Simulation summary

Q: What does GGA-PBEsol give for VLiO3 [No. 8]?
A: The hole eff. mass (directional harmonic avg.) is 2.887 mₑ, the arithmetic mean of the Voigt and Reuss shear moduli is 11.70 GPa, the Hill Young's modulus EH is 32.35 GPa, the Poisson's ratio (Voigt–Reuss–Hill average) is 0.383 and the isotropic aggregate VP is 5.171 km s⁻¹.

Q: What does HSE give for VNbCN [No. 187]?
A: The average DOS within approximately ±0.2 eV of the Fermi level is 0.298 states/eV per atom, the spin polarisation near the Fermi level is 3.25 % and the largest local magnetic moment (spin contribution) is 1.148 Bohr magnetons.

Task: estimate the BEEF-vdW result for SiC [No. 156] (+3% biaxial strain parallel to (11-20)) (remark: without LO-TO splitting).
Answer: ω_max(Γ) 851 cm⁻¹
Measurements on unstrained SiC (3-layer polytype, F-43m) find a highest zone-centre phonon of 795 cm⁻¹ (Raman).

Q: What does LDA give for Al3Cu2Sr [No. 191]?
A: The volume per atom is 17 Å³/atom.

Q: What does r²SCAN+rVV10 give for CoNiW2As4 [P-3m1]?
A: The E_form is -0.1 eV atom⁻¹.

Q: What does GGA-PBEsol give for ScSrPO [No. 26] (remark: doubtful)?
A: The me* is 0.95 mₑ.

Q: What does HSE give for BaHfPb2O6 [P4mm]?
A: The volume per atom is 15 Å³/atom.

Q: What does GW (G0W0 from r²SCAN) give for Te2Se [P63mc] (+3% uniaxial strain along [1-100], other dimensions held)?
A: The calculated Eg^dir is 0.803 eV.

Task: estimate the SCAN+rVV10 result for Cd3PbS3Te [P3m1].
Answer: me* 0.24 mₑ

Q: What does SOGGA give for Hg2GeSiAs4 [I-4]?
A: The min. optical phonon freq. at Γ (imag. as negative) is 22.29 cm⁻¹.

Task: estimate the PET-MAD-S 1.6 (machine-learned potential) result for Mg6ZnCd3 [Cm].
Answer: volume per atom 22 Å³/atom

Task: estimate the r²SCAN+D3(BJ) result for rock salt NbC.
Answer: volume per atom 11 Å³/atom
Measurements on it find a volume of 11.16 Å³/atom (diffraction).